Computed values

| Crystal | System | Theory | Theoretical lowest direct bandgap [eV] | observed |
|---|---|---|---|---|
| double perovskite BYNO | [111] axis strained by +1%, remaining dimensions unchanged | HSE06@PBE | 4.868 | unstrained Ba2YNbO6 (Fm-3m): band gap = 3.8 eV (powder, diffuse reflectance) |